Computed values

Q: What does MACE-MPA-0 (machine-learned potential) give for ScGe2TaO8 (I-4)?
A: The elastic tensor component C<sub>44</sub> is 54.57 GPa, the VRH Poisson's ratio is 0.327, the isotropic aggregate V<sub>P</sub> is 6.768 km s⁻¹, the speed of sound (shear waves, polycrystal) is 3.429 km s⁻¹ and the θ<sub>D</sub> from elastic constants is 525.3 K.

Task: estimate the GFN1-xTB (tight binding) result for rock salt GeC (Fm-3m, no. 225).
Answer: elastic tensor component C<sub>44</sub> 114.8 GPa

Task: estimate the MACE-MPA-0 (machine-learned potential) result for CSi<sub>9</sub> (I-4m2, no. 119).
Answer: elastic tensor component C<sub>44</sub> 66.53 GPa

Task: estimate the DFT (PBEsol) result for BaAu<sub>2</sub>Se<sub>2</sub> (barium gold selenide) (I4/mmm, no. 139).
Answer: elastic tensor component C<sub>44</sub> 11.36 GPa, VRH Poisson's ratio 0.388, isotropic aggregate V<sub>P</sub> 3.022 km s⁻¹, speed of sound (shear waves, polycrystal) 1.294 km s⁻¹ and θ<sub>D</sub> from elastic constants 152.2 K

Task: estimate the MACE-MPA-0 (machine-learned potential) result for the Mn-Fe-Ni compound MnFe<sub>5</sub>Ni<sub>6</sub> (P4/mmm, no. 123).
Answer: elastic tensor component C<sub>44</sub> 117.0 GPa

Task: estimate the PET-OMat-S (machine-learned potential) result for Pb<sub>3</sub>SnS<sub>2</sub>Te<sub>2</sub> (P4/mmm, no. 123).
Answer: elastic tensor component C<sub>44</sub> 12.24 GPa, VRH Poisson's ratio 0.297, isotropic aggregate V<sub>P</sub> 3.295 km s⁻¹, speed of sound (shear waves, polycrystal) 1.769 km s⁻¹ and θ<sub>D</sub> from elastic constants 187.1 K

Q: What does MACE-MPA-0 (machine-learned potential) give for ZrEuO₂S (P4/mmm)?
A: The elastic tensor component C<sub>44</sub> is 23.27 GPa, the VRH Poisson's ratio is 0.265, the isotropic aggregate V<sub>P</sub> is 5.059 km s⁻¹, the speed of sound (shear waves, polycrystal) is 2.859 km s⁻¹ and the θ<sub>D</sub> from elastic constants is 361.1 K.

Q: What does MACE-MPA-0 (machine-learned potential) give for the Ni-Pd compound NiPd (P-6m2, no. 187)?
A: The elastic tensor component C<sub>44</sub> is 56.59 GPa, the VRH Poisson's ratio is 0.329, the isotropic aggregate V<sub>P</sub> is 4.989 km s⁻¹, the speed of sound (shear waves, polycrystal) is 2.519 km s⁻¹ and the θ<sub>D</sub> from elastic constants is 354.2 K.

Q: What does PET-OMAD-S (machine-learned potential) give for Hf<sub>4</sub>MoTa<sub>5</sub>Si<sub>6</sub> (hafnium molybdenum tantalum silicide) (P3, no. 143)?
A: The elastic tensor component C<sub>44</sub> is 58.76 GPa.

Q: What does MACE-MPA-0 (machine-learned potential) give for ZrTiH<sub>4</sub> (zirconium titanium hydride) (C2/m, no. 12) (remark: doubtful)?
A: The elastic tensor component C<sub>44</sub> is 46.31 GPa, the VRH Poisson's ratio is 0.346, the isotropic aggregate V<sub>P</sub> is 6.637 km s⁻¹, the speed of sound (shear waves, polycrystal) is 3.224 km s⁻¹ and the θ<sub>D</sub> from elastic constants is 531.7 K.

Q: What does SevenNet-0 (machine-learned potential) give for HfZrGe<sub>2</sub>O<sub>8</sub> (I-4, no. 82)?
A: The elastic tensor component C<sub>44</sub> is 66.28 GPa, the VRH Poisson's ratio is 0.331, the isotropic aggregate V<sub>P</sub> is 6.689 km s⁻¹, the speed of sound (shear waves, polycrystal) is 3.365 km s⁻¹ and the θ<sub>D</sub> from elastic constants is 510.1 K.

Task: estimate the DFT (PBE) result for B2 MgLi (Pm-3m).
Answer: elastic tensor component C<sub>44</sub> 28.58 GPa

Q: What does PET-OMat-S (machine-learned potential) give for the Ru-Co-Pd compound Ru<sub>2</sub>CoPd (P4/mmm, no. 123)?
A: The elastic tensor component C<sub>44</sub> is 151.3 GPa, the VRH Poisson's ratio is 0.292, the isotropic aggregate V<sub>P</sub> is 5.723 km s⁻¹, the speed of sound (shear waves, polycrystal) is 3.104 km s⁻¹ and the θ<sub>D</sub> from elastic constants is 434.6 K.

Q: What does EAM (force field) give for the Fe-Co-Pt-Ni compound FeCo<sub>2</sub>PtNi<sub>4</sub> (P4mm, no. 99)?
A: The elastic tensor component C<sub>44</sub> is 110.3 GPa, the VRH Poisson's ratio is 0.342, the isotropic aggregate V<sub>P</sub> is 4.910 km s⁻¹, the speed of sound (shear waves, polycrystal) is 2.405 km s⁻¹ and the θ<sub>D</sub> from elastic constants is 358.6 K.

Task: estimate the SCAN result for fcc Ti.
Answer: elastic tensor component C<sub>44</sub> 77.03 GPa

Task: estimate the PET-OMat-S (machine-learned potential) result for Ca<sub>2</sub>MnZnO<sub>6</sub> (calcium manganese zinc oxide) (P4/mmm, no. 123).
Answer: elastic tensor component C<sub>44</sub> 31.04 GPa

Q: What does rigid-ion Morse (force field) give for alpha-quartz SiO<sub>2</sub> (remark: doubtful: the cell is unstable against strain in DFT)?
A: The elastic tensor component C<sub>44</sub> is 49.42 GPa.
Experimentally, it has a C44 of 58.2 GPa (α-quartz, single crystal, constant electric field).

Task: estimate the SevenNet-0 (machine-learned potential) result for the Nb-Co-Ru compound NbCo<sub>2</sub>Ru (P4/mmm, no. 123).
Answer: elastic tensor component C<sub>44</sub> 75.88 GPa, VRH Poisson's ratio 0.384, isotropic aggregate V<sub>P</sub> 5.483 km s⁻¹, speed of sound (shear waves, polycrystal) 2.376 km s⁻¹ and θ<sub>D</sub> from elastic constants 339.6 K

Task: estimate the PET-OMat-S (machine-learned potential) result for the Mo-W-Al compound MoWAl (I4mm, no. 107).
Answer: elastic tensor component C<sub>44</sub> 83.26 GPa, VRH Poisson's ratio 0.316, isotropic aggregate V<sub>P</sub> 5.245 km s⁻¹, speed of sound (shear waves, polycrystal) 2.722 km s⁻¹ and θ<sub>D</sub> from elastic constants 362.2 K

Task: estimate the PET-OMAD-S (machine-learned potential) result for InBPSb (R3m, no. 160).
Answer: elastic tensor component C<sub>44</sub> 33.88 GPa, VRH Poisson's ratio 0.258, H<sub>V</sub> (empirical estimate) 6.434 GPa, isotropic aggregate V<sub>P</sub> 4.927 km s⁻¹, speed of sound (shear waves, polycrystal) 2.812 km s⁻¹ and θ<sub>D</sub> from elastic constants 334.9 K

Q: What does SevenNet-l3i5 (machine-learned potential) give for Sr<sub>2</sub>NbZrO<sub>6</sub> (strontium niobium zirconium oxide) (P4/mmm, no. 123)?
A: The elastic tensor component C<sub>44</sub> is 48.09 GPa.

Q: What does SevenNet-l3i5 (machine-learned potential) give for Ta<sub>8</sub>C<sub>5</sub> (tantalum carbide) (R-3m, no. 166)?
A: The elastic tensor component C<sub>44</sub> is 82.00 GPa.

Task: estimate the Stillinger-Weber (force field) result for HgZn<sub>5</sub>S<sub>6</sub> (mercury zinc sulfide) (P3m1, no. 156).
Answer: elastic tensor component C<sub>44</sub> 20.89 GPa

Q: What does SevenNet-l3i5 (machine-learned potential) give for Y<sub>2</sub>ScInN<sub>4</sub> (yttrium scandium indium nitride) (I4/mmm, no. 139)?
A: The elastic tensor component C<sub>44</sub> is 98.40 GPa.

Task: estimate the MACE-MPA-0+D3(BJ) (machine-learned potential) result for BiSbSe<sub>3</sub> (R3m, no. 160).
Answer: elastic tensor component C<sub>44</sub> 18.87 GPa

Q: What does MACE-MPA-0 (machine-learned potential) give for Co<sub>4</sub>GeTi (P-6m2, no. 187)?
A: The elastic tensor component C<sub>44</sub> is 22.44 GPa.

Task: estimate the PET-OMat-S (machine-learned potential) result for Mn6AlSn (P-6m2) (remark: not the ground state).
Answer: elastic tensor component C<sub>44</sub> 51.84 GPa, VRH Poisson's ratio 0.249, isotropic aggregate V<sub>P</sub> 4.737 km s⁻¹, speed of sound (shear waves, polycrystal) 2.738 km s⁻¹ and θ<sub>D</sub> from elastic constants 382.0 K

Task: estimate the MACE-MPA-0 (machine-learned potential) result for the Ru-Rh-Co compound RuRhCo<sub>8</sub> (P3m1, no. 156).
Answer: elastic tensor component C<sub>44</sub> 82.33 GPa

Q: What does MACE-MPA-0 (machine-learned potential) give for wurtzite AlSb?
A: The elastic tensor component C<sub>44</sub> is 22.46 GPa, the VRH Poisson's ratio is 0.296, the H<sub>V</sub> (empirical estimate) is 3.664 GPa, the isotropic aggregate V<sub>P</sub> is 4.510 km s⁻¹, the speed of sound (shear waves, polycrystal) is 2.425 km s⁻¹ and the θ<sub>D</sub> from elastic constants is 259.6 K.
When AlSb (F-43m) is measured, the Poisson's ratio is 0.268 (isotropic average of measured elastic constants), the Knoop hardness is 4 GPa, the longitudinal speed of sound is 4.91 km/s, the transverse speed of sound is 2.84 km/s and the Debye temperature is 292 K.

Task: estimate the PET-MAD-S 1.6 (machine-learned potential) result for CaHgF<sub>3</sub> (calcium mercury fluoride) (R3c, no. 161).
Answer: elastic tensor component C<sub>44</sub> 23.66 GPa

Task: estimate the SevenNet-0 (machine-learned potential) result for CaSrGe<sub>2</sub>O<sub>6</sub> (P4/mmm, no. 123).
Answer: elastic tensor component C<sub>44</sub> 121.5 GPa

Q: What does PET-OMat-S (machine-learned potential) give for MgZr<sub>11</sub>Si<sub>8</sub> (magnesium zirconium silicide) (P4/m, no. 83)?
A: The elastic tensor component C<sub>44</sub> is 99.54 GPa.